{"formula": "BaCa3O4", "sg": "C2/m, #12", "xc": "PBE", "ΔEf [eV/atom]": -2.75}
{"formula": "trigonal Se", "case": "(11-20) in-plane biaxial strain of +1.2%", "xc": "PBE+D3", "energy relative to the unstrained structure [meV per atom]": 0.998, "⟨σ∥⟩ (tension positive) [GPa]": 0.730}
{"formula": "Sc2Te3", "case": "sheet", "xc": "HSE06", "ionization potential (IP) [eV]": 5.78}
{"formula": "α-Si3N4", "case": "(0001) in-plane biaxial strain of -1%", "xc": "GFN1-xTB (tight binding)", "energy relative to the unstrained structure [meV per atom]": 2.525, "⟨σ∥⟩ (tension positive) [GPa]": -3.521}
{"formula": "InAlO3", "sg": "P63/mmc, #194", "xc": "r2SCANh", "calculated Eg [eV]": 3.61}
{"formula": "tetragonal Cu2CdGeSe4", "case": "(001) in-plane biaxial strain of -2.4%", "xc": "r2SCAN", "energy relative to the unstrained structure [meV per atom]": 6.487, "⟨σ∥⟩ (tension positive) [GPa]": -1.850}
{"formula": "Al6Sb5As", "sg": "Pm", "case": "-3% uniaxial strain along [100]", "xc": "r2SCAN", "reciprocal of the direction-averaged inverse hole effective mass [m₀]": 0.212}
{"formula": "CdPd2", "sg": "Fd-3m", "xc": "PET-MAD-S 1.6 (machine-learned potential)", "ΔEf [eV/atom]": -0.23}
{"formula": "Ba2LaRuO6", "sg": "R-3, #148", "xc": "LDA", "remark": "doubtful: it includes the strain energy of another functional's geometry", "ΔE (vs. P-1 phase) [meV per atom]": 0.14}
{"formula": "CsKF2", "sg": "R-3m, #166", "case": "pressure: 2 GPa", "xc": "PBE", "V/N [Å^3/atom]": 22.4}
{"formula": "sinoite (Si2N2O)", "case": "(001) in-plane biaxial strain of -0.8%", "xc": "PBEsol", "V/N [Å^3/atom]": 11.8, "observed": "unstrained Si2N2O (Cmc21): volume 11.81 Å³/atom (diffraction)"}
{"formula": "Pt", "sg": "Im-3m, #229", "xc": "PBEsol", "remark": "doubtful: it includes the strain energy of another functional's geometry", "structural energy difference ΔE relative to the hcp phase [meV per atom]": 46.16}
{"formula": "NaLiSe2", "sg": "P-6m2", "xc": "PBEsol", "remark": "doubtful: the gap is so narrow that the bands may be inverted", "reciprocal of the direction-averaged inverse hole effective mass [m₀]": 0.966}
{"formula": "Sr2NbTiO6", "sg": "P4/mmm, #123", "case": "uniaxial strain ∥ [001]: -0.8%", "xc": "PET-MAD-S 1.6 (machine-learned potential)", "V/N [Å^3/atom]": 12.5}
{"formula": "LaYAl2O6", "sg": "P4/mmm, #123", "xc": "PBE", "remark": "doubtful", "reciprocal of the direction-averaged inverse hole effective mass [m₀]": 0.830}
{"formula": "Fe3Co2Mn", "sg": "P-3m1", "case": "-1% biaxial strain in the (10-10) plane", "xc": "MEAM (force field)", "energy relative to the unstrained structure [meV per atom]": 2.342, "⟨σ∥⟩ (tension positive) [GPa]": -3.213}
{"formula": "Fe", "sg": "Im-3m, #229", "xc": "LDA", "electronic DOS in a window of about ±0.2 eV centered on the Fermi energy [states/eV per atom]": 0.969, "Fermi-surface average of vF [10⁵ m/s]": 4.230, "spin polarization P close to the Fermi level [%]": 40.48, "VRH shear modulus G [GPa]": 116.8, "Hill-averaged Young's modulus [GPa]": 304.0, "elastic tensor component C11 [GPa]": 365.4, "observed": "shear modulus 83 GPa (bcc), Young's modulus 210 GPa (99% Fe), C11 241 GPa (α, 298 K)"}
{"formula": "BaTe3", "sg": "P-421m, #113", "xc": "PBEsol", "V/N [Å^3/atom]": 33.3}
{"formula": "WMoSe2Te2", "sg": "P-6m2, #187", "case": "(0001) in-plane biaxial strain of -2.25%", "xc": "optB88-vdW", "V/N [Å^3/atom]": 23.5}
{"formula": "MnPd", "sg": "C2/m, #12", "xc": "PBE", "remark": "not the ground state", "electronic DOS in a window of about ±0.2 eV centered on the Fermi energy [states/eV per atom]": 0.439, "Fermi-surface average of vF [10⁵ m/s]": 5.190, "spin polarization P close to the Fermi level [%]": -28.28, "max. atomic spin moment ms [Bohr magnetons]": 3.852, "observed": "MnPd (CuAuI type, P4/mmm): ordered moment 4.4 μB (for Mn, 298 K, neutron diffraction)"}
{"formula": "ScInN2", "sg": "R-3m", "case": "at 4 GPa", "xc": "PBEsol", "minimum optical phonon frequency ω_min at the Γ point (imaginary modes negative) [cm⁻¹]": 141.7}
{"formula": "CuPt-ordered In2PAs", "case": "(0001) in-plane biaxial strain of -1%", "xc": "GFN1-xTB (tight binding)", "V/N [Å^3/atom]": 26.9}
{"formula": "GeSi5", "sg": "P3m1, #156", "xc": "r2SCAN", "elastic tensor component C33 [GPa]": 200.2, "elastic tensor component C44 [GPa]": 61.42, "Voigt-Reuss-Hill Poisson ratio ν_VRH": 0.208, "empirical Vickers hardness estimate [GPa]": 10.21, "vL (polycrystal) [km/s]": 7.986, "transverse acoustic velocity vT in polycrystalline form [km/s]": 4.849}
{"formula": "CdAs", "sg": "Pbca, #61", "case": "(001) in-plane biaxial strain of -0.8%", "xc": "HSE06@PBE", "calculated Eg [eV]": 0.63}